Computed values

monoclinic NaHO (P21/m) / hybrid DFT (HSE06) / volume 11.0 Å³ per atom [experiment: volume = 10.98 Å³/atom (diffraction)]
CuYTe2 (C2/m) / DFT (PBEsol) / volume 26.3 Å³ per atom